formula; symmetry; system; functional; result; lab value
PaPtP; #194; -; PBEsol; E_form -1.15 eV/atom; -
Na2SnO2; Pbca; -; HSE06; calculated smallest direct band-gap energy E_g,dir 2.99 eV; -
CaCd2; #194; -; linear response in PBEsol; electron-phonon interaction constant λ 0.28; -
TlTi2CS2; #164; -; a learned potential, which relaxed it where DFT didn't; "MLIP-optimized volume 16.23 Å3/atom; formation energy E_f from a purely MLIP-based relaxation -1.026 eV/atom; ML-predicted energy above hull at the ML-relaxed geometry 88 meV/atom"; -
alpha-Tl2TeO3; Pban; -; r2SCAN+rVV10; average volume per atom 19.5 Å3/atom; volume = 20.07 Å³/atom (diffraction)
CaZrO3; R3c; -; r²SCAN; low-frequency dielectric constant 22.0; CaZrO3 (Pnma): static permittivity = 27 (ceramic, microwave frequency)
CsRbHfO3; #63; -; r2SCAN+rVV10; "ρ 5.88 g/cm^3; E_hull (compound itself excluded from the hull) 22 meV/atom; atomisation energy per atom 5.54 eV/atom"; -
Ca2Tl5Bi; I4/mmm; -; r²SCAN; "fraction of incident solar radiation absorbed by a flat surface 21 %; Q_LSP (−ε′/ε″) at 532 nm 1.49; power reflection coefficient at 532 nm 76 %; light transmittance τ_v of a layer of thickness 10 nm under daylight illumination 30 %; polarization contrast in reflectance at 532 nm 2 points; ratio of the second-largest to the largest principal plasma energy 1"; -
CoScO3; #161; -; r²SCAN; low-frequency dielectric constant 15.4; -
CaAgSb; #62; -; r²SCAN; calculated energy band gap 0.18 eV; -
Zn3GaRhO6; #160; -; HSE06; calculated energy band gap 2.31 eV; -
Zr3C2; R-3c; -; r²SCAN; average volume per atom 15.5 Å3/atom; -
BaPtN; #131; -; r²SCAN; magnetic moment per atom 0.00 Bohr magnetons per atom; -
Rh2FeIn; #225; transition: Curie; PBE force theorem; "force-theorem Weiss temperature 601 K; magnon bandwidth W (force theorem) 87 meV; D_sw (magnetic force theorem) 304 meV Å²"; -
K2LiOCl; #123; -; r2SCAN+rVV10; E_form -1.81 eV/atom; -
Li2PtH4; #139; -; r²SCAN; magnetic moment per atom 0.00 Bohr magnetons per atom; -
Ti6IrPb; Pm-3; -; r²SCAN; magnetic moment per atom 0.00 Bohr magnetons per atom; -
Tl2CoPt3Se6; #164; -; r²SCAN; "ρ 9.63 g/cm^3; E_hull (compound itself excluded from the hull) 20 meV/atom; atomisation energy per atom 3.89 eV/atom; density of states at the Fermi level 0.31 per eV per atom"; -
LiZn2; Cmmm; -; r²SCAN; "ρ 5.46 g/cm^3; E_hull (compound itself excluded from the hull) 44 meV/atom; atomisation energy per atom 1.66 eV/atom; density of states at the Fermi level 0.22 per eV per atom"; -
CaBe2Al2; I4/mmm; -; a learned potential, on a structure that the potential relaxed and DFT didn't; "equilibrium volume V_0 from ML force field relaxation only (no DFT relaxation) 16.99 Å3/atom; MLIP formation energy (MLIP-relaxed structure, no DFT relaxation) 0.035 eV/atom; energy relative to competing phases from a machine-learning potential, on a geometry optimized with the potential but not with DFT 234 meV/atom"; -
ZrSeS; P-3m1; -; HSE06; calculated smallest direct band-gap energy E_g,dir 2.01 eV; -
SrV2O6; C2/m; gap: HSE06; the Bethe-Salpeter equation (on r2SCAN's bands); "Bethe-Salpeter binding energy E_b of the first singlet exciton 2.188 eV; E(first bright exciton) − E(S_1) 412 meV; E(first non-dark singlet) − E(S_1) 7 meV; total oscillator strength f_tot of the first bright exciton 0.13 per nm³; first bright exciton's oscillator strength in its most strongly absorbed polarisation 0.4 per nm³; E(S_1) − E(T_1) 170.2 meV"; -
2H β-GaSe; -; -; r²SCAN; "electron DOS mass 0.18 m₀; effective electron mass m_n* in the direction of lowest mass 0.18 m₀; maximum directional electron effective mass 0.18 m₀; interband spacing to the next-higher band at the electron band edge 0.93 eV; density of states effective mass of holes m_dh 0.65 m₀; minimum eigenvalue of the hole effective-mass tensor 0.14 m₀"; electron mass = 0.5 m_e (hexagonal, in the basal plane), hole mass = 0.8 m_e (hexagonal, in the basal plane)
TlPb2Sb; #129; -; r²SCAN; calculated energy band gap 0.00 eV; -
WSCl4; #79; -; r2SCAN+rVV10; "ρ 3.69 g/cm^3; E_hull (compound itself excluded from the hull) 22 meV/atom; atomisation energy per atom 3.79 eV/atom"; WSCl4 (P-1): density = 3.76 g/cm³ (single crystal, X-ray density, X-ray diffraction)
Hg3AsSe4I; #186; -; r2SCAN+rVV10; "ρ 7.16 g/cm^3; E_hull (compound itself excluded from the hull) -8 meV/atom; atomisation energy per atom 2.20 eV/atom"; -
Pt5PbGe; #107; -; r²SCAN; E_form -0.18 eV/atom; -
Ga3O3(BO3); #176; -; r²SCAN; "maximum eigenvalue of the hole effective-mass tensor 8.37 m₀; energy separation between the highest and second-highest valence bands at the VBM k-point 0.16 eV; smallest splitting between the lowest and next conduction bands near the conduction band minimum 2.49 eV; minimum VB1–VB2 splitting over states near the VBM 0.01 eV; splitting between the spin-up and spin-down conduction band minima 0.00 eV; splitting between the spin-up and spin-down valence band maxima 0.00 eV"; -
TiSiS; #139; -; linear response in PBEsol; electron-phonon interaction constant λ 0.26; -
Cs2Nb3Sn5Br; #166; -; a learned potential, quasi-harmonic to first order, on a structure that the potential relaxed and DFT didn't; "average linear thermal expansion coefficient at 300 K (machine-learning potential) 28.5 10⁻⁶/K; thermodynamic Grüneisen parameter at 300 K computed with a machine-learned interatomic potential 1.08; thermal pressure coefficient at 300 K from a machine-learning potential 1.28 MPa/K; linear thermal expansion coefficient along the a axis at 300 K from a machine-learning potential 10.5 10⁻⁶/K; α_b (300 K, MLIP) 10.5 10⁻⁶/K; axial thermal expansivity (1/c)(dc/dT) at 300 K from an ML potential 64.4 10⁻⁶/K"; -
MgHSCl; #31; -; LDA; "TD-DFT optical penetration depth δ_p at λ = 30.4 nm 370.4 nm; TD-DFT optical penetration depth δ_p at λ = 58.4 nm 16.8 nm; TD-DFT reflectivity R at λ = 30.4 nm 0.20 %; TD-DFT reflectivity R at λ = 58.4 nm 8.1 %; α⁻¹(30.4 nm)/α⁻¹(58.4 nm) 22.1"; -
CsLiHf2S5; #63; -; r2SCAN, of the electrons alone, at long wavelengths; "birefringence magnitude 0.591; refractive index 2.343"; -